Simulation summary

Zr₂TiPdTe₈, neutral Ti antisite on the Zr site (Ti_Zr) (site 1 of 2) in a sheet, periodic cell with 36 atoms by HSEsol -> calculated largest gap near EF 0.203 eV, calculated gap between the highest occupied and lowest unoccupied levels 0.203 eV
rhombohedral Cd₅HgSSe₅ (space group R3) by DFT-HSE06 -> calculated largest gap near EF 1.312 eV, calculated gap between the highest occupied and lowest unoccupied levels 1.312 eV
orthorhombic Fr₂TlTaO₄ (space group Imm2), S incorporated on the O sublattice (S_O) (5-fold site), dopant: S, 6.25% by DD-RSH-CAM -> calculated largest gap near EF 5.944 eV, calculated gap between the highest occupied and lowest unoccupied levels 5.944 eV
rhombohedral Sr₃GeN₃ (space group R3̄), P incorporated on the Ge sublattice (P_Ge), 1 out of 6 by r²SCAN+D3(BJ) -> calculated largest gap near EF 0.248 eV, calculated gap between the highest occupied and lowest unoccupied levels 0.145 eV
MgSiO₃ post-perovskite (space group Cmcm), Se incorporated on the Mg sublattice (Se_Mg), 1 out of 6 by DD-RSH-CAM -> calculated largest gap near EF 5.194 eV, calculated gap between the highest occupied and lowest unoccupied levels 5.194 eV [measured: undoped MgSiO3 (enstatite, Pbca): band gap = 8.8 eV (300 K, normal-incidence specular reflectance)]
Sr2MoO5 (space group C2/m), Rb substituting for Sr (6-fold site), 1 in 8 by DFT-PBEsol -> calculated largest gap near EF 2.419 eV, calculated gap between the highest occupied and lowest unoccupied levels 0.139 eV
tetragonal Sr₂SnO₄ (space group P4₂/ncm), Bi incorporated on the Sn sublattice (Bi_Sn), 1 out of 4 by optB86b-vdW -> calculated largest gap near EF 1.097 eV, calculated gap between the highest occupied and lowest unoccupied levels 0.000 eV [measured: undoped Sr2SnO4 (Cmce): optical gap = 4.6 eV (roughly, at an unstated temperature, by optical absorption)]
tetragonal Zn₂SiGeP₄ (space group I4̄), neutral vacancy on the Zn sublattice (V_Zn) (site 2 of 2), periodic cell with 40 atoms by TASK -> calculated largest gap near EF 1.564 eV, calculated gap between the highest occupied and lowest unoccupied levels 0.000 eV
K2BeO2 (space group P21/c) by DD-RSH-CAM -> calculated largest gap near EF 7.114 eV, calculated gap between the highest occupied and lowest unoccupied levels 7.114 eV
monoclinic BaTeI (space group C2/m), S incorporated on the I sublattice (S_I), 1 out of 10 by DFT-HSE06 (remark: doubtful: the cells may be in different spin or electronic states, so their differences needn't come from the stated change) -> calculated largest gap near EF 1.495 eV
Cd2Hg5Te7 (space group I-4m2), neutral Te vacancy (site 2 of 4), 28-atom cell by DFT-HSE06 -> calculated largest gap near EF 0.779 eV, calculated gap between the highest occupied and lowest unoccupied levels 0.779 eV
tetragonal Sr₅O₄ (space group I4/m), W incorporated on the Sr sublattice (W_Sr) (5-fold site), 1 out of 20 by DFT-HSE06 -> calculated largest gap near EF 0.518 eV, calculated gap between the highest occupied and lowest unoccupied levels 0.518 eV, total spin moment per cell 3.999 μ_B
α-P₃N₅ (space group C2/c), C incorporated on the N sublattice (C_N) (site 2 of 3), 1 out of 20 by r²SCAN0 (remark: doubtful) -> calculated largest gap near EF 3.364 eV [measured: P3N5 (amorphous): optical gap = 5.1 eV (film, approximate value)]
alpha-MnMoO4 (space group C2/m) by r²SCAN+rVV10 (remark: not the ground state) -> calculated largest gap near EF 1.455 eV, calculated gap between the highest occupied and lowest unoccupied levels 1.455 eV
monoclinic ordered Sc₀.₅In₀.₅N (space group C2/c) by DD-r²SCANH -> calculated largest gap near EF 2.949 eV, calculated gap between the highest occupied and lowest unoccupied levels 2.949 eV
tetragonal Ba₃SiO₅ (space group I4/mcm) by DSH -> calculated largest gap near EF 6.503 eV, calculated gap between the highest occupied and lowest unoccupied levels 6.503 eV
trigonal BeHg₂Te₃ (space group P3m1) by DFT-HSE06 -> calculated largest gap near EF 0.550 eV, calculated gap between the highest occupied and lowest unoccupied levels 0.550 eV
orthorhombic GeSiCSn (space group I2₁2₁2₁) by WC -> calculated largest gap near EF 0.355 eV, calculated gap between the highest occupied and lowest unoccupied levels 0.355 eV
monoclinic Li₂Cu₂TeO₆ (space group C2/m), Cd incorporated on the Li sublattice (Cd_Li), 1 out of 8 by DFT-r2SCAN -> calculated largest gap near EF 1.395 eV, calculated gap between the highest occupied and lowest unoccupied levels 0.000 eV
CsAgPSe3 (space group P21/c), neutral Li interstitial, 24-atom cell by DFT-HSE06 -> calculated largest gap near EF 1.596 eV, calculated gap between the highest occupied and lowest unoccupied levels 0.000 eV [measured: undoped CsAgPSe3 (P21/c): band gap = 2.55 eV (powder, 295 K, diffuse reflectance)]
cubic ZrAuIn (space group F4̄3m), Cd incorporated on the In sublattice (Cd_In), 1 out of 8 by RS-DDH (remark: doubtful) -> calculated largest gap near EF 0.370 eV, total spin moment per cell 0.238 μ_B, highest spin moment of any atom 0.016 μ_B
monoclinic Zn₆SeTe₅ (space group Cm) by DFT (LDA) -> calculated largest gap near EF 0.805 eV, calculated gap between the highest occupied and lowest unoccupied levels 0.805 eV
Mo5S3Se7 (space group Cm), neutral Mo vacancy (site 5 of 5), 45-atom cell by HSE06+D3(BJ) (remark: doubtful: a hybrid seldom loses a moment, so this one has probably kept a false state from its start) -> calculated largest gap near EF 0.475 eV, total spin moment per cell 0.000 μ_B, highest spin moment of any atom 0.234 μ_B
M'-YTaO₄ (space group P2/c) by DFT-HSE06 -> calculated largest gap near EF 5.764 eV, calculated gap between the highest occupied and lowest unoccupied levels 5.764 eV [measured: band gap = 5.1 eV (powder, absorption edge and luminescence excitation)]
monoclinic InAl₇P₄As₄ (space group Pm), Ge incorporated on the P sublattice (Ge_P) (site 2 of 4), 1 out of 16 by DFT-HSE06 -> calculated largest gap near EF 2.095 eV, calculated gap between the highest occupied and lowest unoccupied levels 0.000 eV
monoclinic Y₂ZrO₅ (space group C2/c), neutral vacancy on the O sublattice (V_O) (site 2 of 3), periodic cell with 32 atoms by DFT-HSE06 -> calculated largest gap near EF 3.693 eV, calculated gap between the highest occupied and lowest unoccupied levels 1.753 eV
Ba2SiSe4 (space group P21/m), Rb substituting for Ba (11-fold site), 25% Rb by DFT-PBEsol -> calculated largest gap near EF 1.366 eV, calculated gap between the highest occupied and lowest unoccupied levels 0.000 eV
orthorhombic Zr₂TiSiO₈ (space group Cmm2), neutral vacancy on the Ti sublattice (V_Ti), periodic cell with 48 atoms by RS-DDH -> calculated largest gap near EF 2.022 eV, calculated gap between the highest occupied and lowest unoccupied levels 2.022 eV, total spin moment per cell 4 μ_B, highest spin moment of any atom 0.741 μ_B
monoclinic K₂H₂VOF₅ (space group C2/c), Mn incorporated on the vanadium sublattice (Mn_V), 1 out of 4 by HSE12s (remark: doubtful: the cell isn't fully relaxed) -> calculated largest gap near EF 3.713 eV, calculated gap between the highest occupied and lowest unoccupied levels 3.713 eV, total spin moment per cell 10 μ_B, highest spin moment of any atom 3.479 μ_B
orthorhombic MgSiPAs (space group I2₁2₁2₁), Te incorporated on the As sublattice (Te_As), 1 out of 10 by DFT-PBEsol -> calculated largest gap near EF 1.055 eV, calculated gap between the highest occupied and lowest unoccupied levels 0.000 eV
monoclinic TiGe₃O₈ (space group P2/m), neutral interstitial O (Oᵢ), periodic cell with 48 atoms by AM05 -> calculated largest gap near EF 1.417 eV, calculated gap between the highest occupied and lowest unoccupied levels 1.417 eV
rhombohedral SnZrO₃ (space group R3̄), neutral vacancy on the O sublattice (V_O), periodic cell with 40 atoms by CAM-B3LYP (remark: doubtful) -> calculated largest gap near EF 4.464 eV